Computed values

Calculations on Ca8Ni3Pt (space group Pm) (-2.4% uniaxial strain along [001]) with r2SCAN yield a lattice parameter a of 6.000 Å, a b-axis lattice constant of 4.067 Å, a unit-cell parameter c of 14.22 Å, a D_calc of 3.310 g/cm^3, an average nearest-neighbor distance of 2.743 Å and a minimum first-shell distance around Ni of 2.357 Å.

With PBEsol, we obtain for Al2CoSn (space group P63/mmc) a calculated bandgap of 0.00 eV.

With r2SCAN, we obtain for rhombohedral KDyO2 (space group No. 166) a magnetic moment of 1.25 μ_B/atom.

With rev-vdW-DF2, we obtain for trigonal ordered HfS0.4Se1.2Te0.4 (space group No. 156) (+1.2% biaxial strain in the (0001) plane) a calculated bandgap of 0.00 eV.

Calculations on trigonal ordered Zn0.875Hg0.125Se0.875Te0.125 (space group No. 156) (+1% uniaxial strain along [0001]) with Stillinger-Weber (force field) yield an energy relative to the unstrained structure of 0.586 meV/atom and a σ_uniaxial (tensile > 0) of 0.785 GPa.

With HSE06+D3, we obtain for C16H8F6O6S2 (space group P-1) (at 3 GPa) a calculated bandgap of 2.48 eV.

With r2SCAN, we obtain for orthorhombic MnFe3Co3Pt (space group No. 25) (+2.4% biaxial strain in the (010) plane) a lattice parameter a of 2.925 Å, a b-axis lattice constant of 4.098 Å, a unit-cell parameter c of 8.456 Å, a D_calc of 9.736 g/cm^3, an average nearest-neighbor distance of 2.493 Å and a minimum first-shell distance around Co of 2.418 Å.

Calculations on cubic RhIn2 (space group No. 225) with PET-OMat-S (machine-learned potential) (remark: without LO-TO splitting) yield a maximum zone-center phonon frequency (no LO-TO splitting) of 154 cm-1.

With LAK, we obtain for monoclinic Mo2S3 (molybdenum sesquisulfide) (space group No. 11) a D(E) averaged from about 0.2 eV below to about 0.2 eV above E_F of 0.390 states/eV per atom.

When SiO2 (P42/mnm) is measured, the optical gap is 8.75 eV (single crystal, 290 K, optical absorption threshold). With HSE06, we obtain for stishovite (silica) a calculated bandgap of 7.77 eV.

When TaO2 (I41/a) is measured, the volume is 11.31 Å³/atom (diffraction). With PBEsol, we obtain for TaO2 (space group P21/c) an atomic volume of 11.5 Å³ per atom.

Calculations on triclinic ScGaNb2O8 (space group No. 2) (+3% biaxial strain in the (010) plane) with r2SCAN yield a calculated direct gap E_g,dir of 3.458 eV.